Computed values

When Be2 Cd5 Ga1 Se8 (I222) (dopants on mutually distant sites) is calculated with DFT (r2SCAN), the theoretical widest band gap in the vicinity of the Fermi level is 1.062 eV and the theoretical occupied-unoccupied gap is 0.346 eV. We ran DFT-PBEsol on a Va$_{\mathrm{F}}$[0] center in Ca1 F6 Rb2 Zn1 (Fm$\bar{3}$m) (supercell size: 40 atoms) and found that its theoretical widest band gap in the vicinity of the Fermi level is 3.770 eV and its theoretical occupied-unoccupied gap is 0.621 eV. When a Ge$_{\mathrm{Si}}$[0] center (site 6 of 8) in Ge1 Si8 Sn1 (P1) (supercell size: 30 atoms) is calculated with hybrid DFT (HSE06), the theoretical widest band gap in the vicinity of the Fermi level is 0.847 eV and the theoretical occupied-unoccupied gap is 0.847 eV. We ran CAM-B3LYP on Cr substituting for Co in Sr2CoTeO6 (P21/c) (1 in 4) (remark: doubtful) and found that its theoretical widest band gap in the vicinity of the Fermi level is 2.212 eV. We ran hybrid DFT (HSE06) on a neutral B vacancy in AlBN2 (P-4m2) (32-atom cell) (remark: doubtful: a hybrid seldom loses a moment, so this one has probably kept a false state from its start) and found that its theoretical widest band gap in the vicinity of the Fermi level is 2.024 eV, its theoretical occupied-unoccupied gap is 0.000 eV, its total spin magnetic moment of the cell is 0.000 μ_B and its maximum site-projected spin moment is 0.000 μ_B. We ran hybrid DFT (HSE06) on a neutral Hf interstitial in MgHfO3 (R-3) (40-atom cell) and found that its theoretical widest band gap in the vicinity of the Fermi level is 4.698 eV, its theoretical occupied-unoccupied gap is 0.000 eV and its total spin magnetic moment of the cell is 2 μ_B. We ran HSE06+SOC on a sheet of SiBiTe3 and found that its theoretical widest band gap in the vicinity of the Fermi level is 1.307 eV and its theoretical occupied-unoccupied gap is 1.307 eV. We ran AK13 on a neutral O vacancy (site 1 of 2) in CdO (P63mc) (32-atom cell) and found that its theoretical widest band gap in the vicinity of the Fermi level is 1.229 eV and its theoretical occupied-unoccupied gap is 1.229 eV. In the lab, undoped CdO (Fm-3m) shows a band gap of 0.8 eV. When a neutral Sr-on-La antisite (site 1 of 2) in SrLa2ZrO6 (R3) (70-atom cell) is calculated with hybrid DFT (HSE06), the theoretical widest band gap in the vicinity of the Fermi level is 5.462 eV, the theoretical occupied-unoccupied gap is 0.081 eV, the total spin magnetic moment of the cell is 1 μ_B and the maximum site-projected spin moment is 0.155 μ_B. When a Hf$_{\mathrm{Sb}}$ center in Ba3 Ni1 O9 Sb2 (P$\bar{3}$m1) (1 in every 4 substituted) is calculated with SOGGA11 (remark: doubtful: the moment doesn't fit the electron count, so bands are partly filled on this k-mesh), the theoretical widest band gap in the vicinity of the Fermi level is 0.344 eV and the theoretical occupied-unoccupied gap is 0.000 eV. When Mg1 S4 Zn3 (Pmm2) is calculated with hybrid DFT (HSE06), the theoretical widest band gap in the vicinity of the Fermi level is 3.593 eV and the theoretical occupied-unoccupied gap is 3.593 eV. As measured, Zn0.75Mg0.25S (alloy, P63mc) has a band gap of 3.95 eV (film, 300 K, optical transmission). When K1 Li2 Sb1 (R3m) is calculated with RS-DDH, the theoretical widest band gap in the vicinity of the Fermi level is 1.133 eV and the theoretical occupied-unoccupied gap is 1.133 eV. We ran DFT (LDA) on a F$_{\mathrm{i}}$[0] center in Al1 As7 Ga6 (C2) (supercell size: 56 atoms) and found that its theoretical widest band gap in the vicinity of the Fermi level is 0.523 eV and its theoretical occupied-unoccupied gap is 0.000 eV. When Ge3 P4 (P$\bar{4}$3m) is calculated with BLYP+D3(BJ)-ATM, the theoretical widest band gap in the vicinity of the Fermi level is 0.241 eV and the theoretical occupied-unoccupied gap is 0.241 eV. We ran hybrid DFT (HSE06) on TlSe-type InGaTe2 (I4/mcm) and found that its theoretical widest band gap in the vicinity of the Fermi level is 0.226 eV and its theoretical occupied-unoccupied gap is 0.226 eV. When Ga5 In3 P8 (Fmm2) is calculated with DFT (LDA), the theoretical widest band gap in the vicinity of the Fermi level is 1.000 eV and the theoretical occupied-unoccupied gap is 1.000 eV. When an As$_{\mathrm{Se}}$ center (next to 4 Cd) in Cd3 Hg3 S4 Se2 (P3m1) (1 in every 6 substituted) is calculated with hybrid DFT (HSE06), the theoretical widest band gap in the vicinity of the Fermi level is 0.492 eV and the theoretical occupied-unoccupied gap is 0.000 eV. When a Va$_{\mathrm{O}}$[0] center in Cu1 F1 H1 O1 (P2$_1$/c) (supercell size: 32 atoms) is calculated with DFT-PBEsol (remark: doubtful), the theoretical widest band gap in the vicinity of the Fermi level is 0.995 eV. We ran DFT (r2SCAN) on a Va$_{\mathrm{Al}}$[0] center (site 1 of 3) in Al7 P4 Sb3 (R3) (supercell size: 42 atoms) and found that its theoretical widest band gap in the vicinity of the Fermi level is 1.363 eV and its theoretical occupied-unoccupied gap is 0.000 eV. When Al1 Ga2 In1 Sb4 (I$\bar{4}$2m) is calculated with SCAN+rVV10, the theoretical widest band gap in the vicinity of the Fermi level is 0.249 eV and the theoretical occupied-unoccupied gap is 0.249 eV. When Cd3 Hg2 Se5 (Imm2) is calculated with hybrid DFT (HSE06), the theoretical widest band gap in the vicinity of the Fermi level is 0.778 eV and the theoretical occupied-unoccupied gap is 0.778 eV. When a Cl$_{\mathrm{O}}$ center in Ir1 K4 O4 (C2/m) (1 in every 16 substituted) is calculated with r2SCAN+D3(BJ), the theoretical widest band gap in the vicinity of the Fermi level is 0.750 eV and the theoretical occupied-unoccupied gap is 0.750 eV. We ran WC on a S$_{\mathrm{O}}$ center in Li1 O1 Rb1 (Pnma) (1 in every 8 substituted) and found that its theoretical widest band gap in the vicinity of the Fermi level is 2.259 eV and its theoretical occupied-unoccupied gap is 2.259 eV. When a Si$_{\mathrm{As}}$ center (site 2 of 6) in As6 Ga1 In6 Sb1 (Cm) (1 in every 18 substituted) is calculated with hybrid DFT (HSE06), the theoretical widest band gap in the vicinity of the Fermi level is 0.212 eV and the theoretical occupied-unoccupied gap is 0.000 eV. We ran LDA+U on a Cr$_{\mathrm{Pt}}$ center in a sheet of Mn1 O8 Pt3 (1 in every 9 substituted) and found that its theoretical widest band gap in the vicinity of the Fermi level is 1.046 eV and its theoretical occupied-unoccupied gap is 0.071 eV. We ran evGW0@PBEsol on a neutral Al-on-In antisite in BeInAlSe4 (I-4) (56-atom cell) and found that its theoretical widest band gap in the vicinity of the Fermi level is 2.760 eV and its theoretical occupied-unoccupied gap is 2.760 eV. When a Te$_{\mathrm{Cd}}$ center in zinc-blende CdSe (12.5% Te doping) is calculated with HSEsol, the theoretical widest band gap in the vicinity of the Fermi level is 0.452 eV and the theoretical occupied-unoccupied gap is 0.452 eV. In experiments on undoped CdSe (zincblende, F-43m), the band gap is 1.7 eV (300 K). When a S$_{\mathrm{O}}$ center (next to 1 Ge) in Ca1 Ge1 O5 Ti1 (C2/c) (1 in every 20 substituted) is calculated with DFT (r2SCAN), the theoretical widest band gap in the vicinity of the Fermi level is 2.958 eV and the theoretical occupied-unoccupied gap is 2.958 eV. We ran SCAN+rVV10 on an In$_{\mathrm{Y}}$[0] center in Ge1 In1 S4 Y1 (P2$_1$) (supercell size: 28 atoms) and found that its theoretical widest band gap in the vicinity of the Fermi level is 1.191 eV and its theoretical occupied-unoccupied gap is 1.191 eV. When a P$_{\mathrm{Se}}$ center (4-fold site) in Ca1 Se4 Y2 (Imma) (1 in every 32 substituted) is calculated with DFT-PBEsol (remark: doubtful), the theoretical widest band gap in the vicinity of the Fermi level is 0.511 eV. We ran BEEF-vdW on an Ag$_{\mathrm{Zn}}$ center in chalcopyrite-type ZnGeP$_2$ (1 in every 10 substituted) and found that its theoretical widest band gap in the vicinity of the Fermi level is 1.114 eV and its theoretical occupied-unoccupied gap is 0.000 eV. In the lab, undoped ZnGeP2 (I-42d) shows a band gap of 2.0 eV (single crystal, absorption edge and electroreflectance). We ran HISS on Cd substituting for Li in LiLaC2N4 (P21/m) (1 in 4) and found that its theoretical widest band gap in the vicinity of the Fermi level is 3.628 eV and its theoretical occupied-unoccupied gap is 0.000 eV.